| Compound | Space group | System | Theory | Remark | Result | observed |
|---|---|---|---|---|---|---|
| CsBaSb | P63/mmc | - | DFT-r2SCAN | - | c<sub>33</sub> 35.50 GPa; c<sub>44</sub> 18.58 GPa; Voigt-Reuss-Hill Poisson ratio ν<sub>VRH</sub> 0.222; polycrystalline longitudinal elastic wave velocity v<sub>l</sub> 2.913 km s⁻¹; speed of sound (shear waves, polycrystal) 1.741 km s⁻¹; Debye characteristic temperature from elastic data 164.3 K | - |
| Al<sub>2</sub>RuCu | P4/mmm | 1/1 SL | DFT-PBEsol | - | formation enthalpy -0.5 eV/atom | - |
| AgZr<sub>4</sub> | I4/mmm | - | DFT-r2SCAN | - | formation enthalpy 0.0 eV/atom | - |
| HfNbSi2C4 | Pm | 1 + 1 superlattice | rSCAN | - | electronic density of states near the Fermi level (within about 0.4 eV) 0.270 states/eV per atom | - |
| IrAgBa<sub>2</sub>S<sub>4</sub> | Amm2 | 2/2 SL | PET-MAD-S 1.6 (machine-learned potential) | - | volume per atom 26 Å3/atom | - |
| ZnAuPtNi | P4/mmm | 2/2 SL | DFT-PBEsol | - | formation enthalpy -0.2 eV/atom | - |
| BiSnCu<sub>2</sub> | P-6m2 | - | PET-MAD-S 1.6 (machine-learned potential) | - | bulk modulus K 81 GPa | - |
| Al<sub>2</sub>Ag<sub>3</sub>Cu<sub>3</sub> | Pmm2 | 1/1 SL | DFT-PBEsol | - | speed of sound (shear waves, polycrystal) 2.274 km s⁻¹; Debye characteristic temperature from elastic data 314.4 K | - |
| Ta<sub>2</sub>YLaO<sub>8</sub> | Cm | 1/1 SL | DFT-r2SCAN | - | formation enthalpy -3.5 eV/atom | - |
| InAlPt | P4/nmm | 1/1 SL | r2SCAN+SOC | - | electronic density of states near the Fermi level (within about 0.4 eV) 0.367 states/eV per atom | - |
| NbGaBa<sub>2</sub>O<sub>6</sub> | Fm-3m | - | DFT-HSE06 | - | volume per atom 13 Å3/atom | - |
| ZnCoFeSi | Pmma | 2/2 SL | PBEsol+DMFT | - | largest paramagnetic-state d-shell local moment at long times 0.413 Bohr magnetons; largest instantaneous d-shell magnetic moment 1.660 Bohr magnetons; quasiparticle mass enhancement 1.511 | - |
| Mg<sub>4</sub>ZnSiAl<sub>4</sub> | Pmmm | 1/1 SL | PET-OMAD-S (machine-learned potential) | - | formation enthalpy 0.0 eV/atom | - |
| ordered Ta<sub>0.5</sub>Nb<sub>0.5</sub>B<sub>2</sub> | P6/mmm | 2/2 SL | DFT-r2SCAN | - | density ρ 9.566 g/cm3; ⟨d<sub>NN</sub>⟩ 2.003 Å; unit cell dimension a 3.093 Å; unit-cell edge length c 13.29 Å; mean interatomic distance between tantalum and its 12 nearest neighbouring atoms 2.431 Å; mean interatomic distance between niobium and its 12 nearest neighbouring atoms 2.447 Å | - |
| AlCuBr<sub>4</sub> | I-4 | - | DFT-HSE06 | - | volume per atom 32 Å3/atom | AlCuBr4 (P-42c): volume 29.04 Å³/atom (293 K, diffraction) |
| PdPtSi | P4/nmm | - | N12 | - | formation enthalpy -0.7 eV/atom | - |
| monoclinic In₂AlGaN₂As₂ | Pm | 1 + 1 superlattice | DFT-r2SCAN | - | electronic density of states near the Fermi level (within about 0.4 eV) 0.083 states/eV per atom | - |
| Mn2FeIr2CoAlGa | Pmm2 | 1 + 1 superlattice | DFT-PBEsol | - | theoretical band gap E<sub>g</sub> 0.0 eV | - |
| PtPdTm<sub>2</sub>Sb<sub>2</sub> | P-4m2 | 1/1 SL | DFT-PBEsol | - | volume per atom 23 Å3/atom | - |
| TaAs | Pnma | - | DFT-r2SCAN | - | density ρ 11.95 g/cm3; ⟨d<sub>NN</sub>⟩ 2.568 Å; unit cell dimension a 6.254 Å; lattice parameter b 3.511 Å; unit-cell edge length c 6.478 Å; mean interatomic distance between tantalum and its 8 nearest neighbouring atoms 2.739 Å | - |
| GaCuZr | P6<sub>3</sub>/mmc | - | DFT-r2SCAN | - | density ρ 7.546 g/cm3; ⟨d<sub>NN</sub>⟩ 2.587 Å; unit cell dimension a 4.198 Å; unit-cell edge length c 6.475 Å; mean interatomic distance between zirconium and its 14 nearest neighbouring atoms 2.961 Å | - |
| MoVB<sub>3</sub> | C2/m | 2/2 SL | MACE-MPA-0 (machine-learned potential) | - | bulk modulus K 340 GPa | - |
| NbTaK<sub>2</sub>O<sub>6</sub> | R3m | 1/1 SL | DFT-r2SCAN | doubtful: two programs disagree under PBEsol | median energy of optical transitions 6.432 eV | - |
| La<sub>2</sub>S<sub>3</sub> | P2<sub>1</sub>/m | - | GW (G₀W₀@r2SCAN) | - | theoretical band gap E<sub>g</sub> 1.9 eV | La2S3 (phase not stated): band gap 2.77 eV |